| crystal | space group | case | functional | calculated bandgap [eV] | experiment |
|---|---|---|---|---|---|
| Zr₂LaRbS₆ | P4/mmm | - | PBE | 0.20 | - |
| Ga₂PSb | R3m | - | RPBE | 0.00 | - |
| silver orthoborate | R32 | - | PBEsol | 0.00 | - |
| NbTaLi₂O₆ | C2 | - | HSE06@PBE | 5.75 | - |
| Tl₃ClBr₂ | P6̄m2 | +2.25% shear deformation between [0001] and [11̄00] | PBE | 1.84 | - |
| Mo₂W₂Nb | Fmm2 | - | PBE | 0.00 | - |
| HfSSe | P3m1 | +4.5% shear strain between [0001] and [1-100] | optB88-vdW | 0.53 | - |
| Sn₄SSe₃ | Pm | - | HSE06@PBE | 1.05 | Sn4SSe3 (alloy, Pnma): band gap 0.99 eV (77 K) |
| baddeleyite-type TaNO | - | -0.8% (010) biaxial strain | HSE06@PBE | 3.20 | unstrained TaNO (P21/c): band gap 2.4 eV (powder, metal-loaded photocatalyst) |
| lithium sulfide | Fm3̄m | keeping the Li₂Se lattice | HSE06@PBE | 4.36 | - |
| chalcopyrite GaInP₂ | - | - | HSE06@PBE | 1.95 | Ga0.5In0.5P (alloy, F-43m): band gap 1.9 eV (298 K, direct, random alloy (disordered Ga/In)) |
| CuNiRh₂ | Cm | +0.75% uniaxial strain parallel to [100] | r2SCAN | 0.00 | - |
| alpha-NaFeO2-type sodium indate | - | keeping the CuInO₂ lattice | GW (G₀W₀@PBE) | 2.09 | unstrained NaInO2 (R-3m): band gap 3.9 eV (powder) |
| MoTaN₂ | R3̄m | - | rev-vdW-DF2 | 0.00 | - |
| Al₂Ga₂InAs₅ | R3m | - | PBE | 0.15 | - |
| AlGaIn₂N₄ | P3m1 | +2.4% uniaxial strain parallel to [0001] | PBE0@PBE | 1.90 | - |